Calculated properties

TiSi2C3 in I-4m2 was studied in GW (G0W0@PBE), where its computed min. direct gap equals 1.334 eV. hcp Cu in P63/mmc was studied in vdW-DF (remark: without LO-TO splitting), where its highest optical phonon frequency at Γ equals 229 cm^-1. Within DFT (r2SCAN), La in Im-3m is found to have an electronic DOS in a window of about ±0.2 eV centered on the Fermi energy of 2.738 states/eV per atom and an avg. Fermi velocity vF of 2.953 10⁵ m/s. Within DFT (r2SCAN), TaVS5 in Pm (at 6 GPa) is found to have an electronic DOS in a window of about ±0.2 eV centered on the Fermi energy of 0.338 states/eV per atom. AgFeVF6 in P42nm was studied in DFT (r2SCAN), where its maximum local spin moment equals 3.730 Bohr magnetons. Within DFT-PBEsol, LiRuZn2 in Fm-3m (fixed ScRuZn2 cell) is found to have an avg. Fermi velocity vF of 4.474 10⁵ m/s. D03 TaW3 was studied in EAM (force field), where its volume per atom equals 16.3 Å³ per atom. Within DFT (r2SCAN), ZnMgSeTe in P3m1 is found to have a direction-averaged hole mass mh (harmonic mean) of 0.442 m0. Within DFT-PBEsol, KCrSe2 in R-3m (biaxial ε∥ = +1.5%, (0001) plane) is found to have a magnetization M of 0.75 μB per atom. As measured, unstrained KCrSe2 (R-3m) has a saturation moment per atom of 0.6825 μB (in a saturating field, 2 K, vibrating-sample magnetometry). Ti2Si3C5 in P3m1 was studied in SevenNet-0 (machine-learned potential), where its c44 equals 31.18 GPa, its isotropic Poisson ratio (VRH) equals 0.370, its speed of sound (longitudinal, polycrystalline) equals 9.135 km/s, its shear sound speed (polycrystalline) equals 4.145 km/s and its θD^el equals 617.4 K. Within DFT (LDA), AuInBr4 in C2/m is found to have a volume per atom of 26.9 Å³ per atom. LiCu4PAs2 in P4/mmm (external pressure of 16 GPa) was studied in DFT-PBEsol, where its cell length a equals 3.305 Å, its cell length c equals 11.11 Å, its density equals 6.046 g/cm³, its mean nearest-neighbor separation equals 2.274 Å, its minimum first-shell distance around As equals 2.230 Å and its largest As–ligand distance in the first coordination shell equals 2.390 Å. rock-salt ZrN in Fm-3m was studied in DFT (r2SCAN), where its c44 equals 124.4 GPa, its isotropic Poisson ratio (VRH) equals 0.252, its speed of sound (longitudinal, polycrystalline) equals 8.097 km/s, its shear sound speed (polycrystalline) equals 4.665 km/s and its θD^el equals 672.4 K. In the lab, it shows a C44 of 138 GPa (295 K, neutron scattering), a Poisson's ratio of 0.25 and a Debye temperature of 515 K (B1, calorimetric, computed per mole of metal atoms, not per mole of all atoms, low-temperature specific heat). Within DFT-PBEsol, berlinite (AlPO4) in P3121 (at 10 GPa) (remark: doubtful) is found to have a direction-averaged hole mass mh (harmonic mean) of 3.649 m0. Li2PbGa in P4/mmm was studied in SCAN (remark: doubtful: the k-mesh, or the interpolation on it, may be too coarse), where its electronic DOS in a window of about ±0.2 eV centered on the Fermi energy equals 0.267 states/eV per atom and its avg. Fermi velocity vF equals 10.36 10⁵ m/s. Within GFN1-xTB (tight binding), GeSi3 in P2/m (biaxial ε∥ = -1.6%, (100) plane) is found to have a volume per atom of 22.1 Å³ per atom.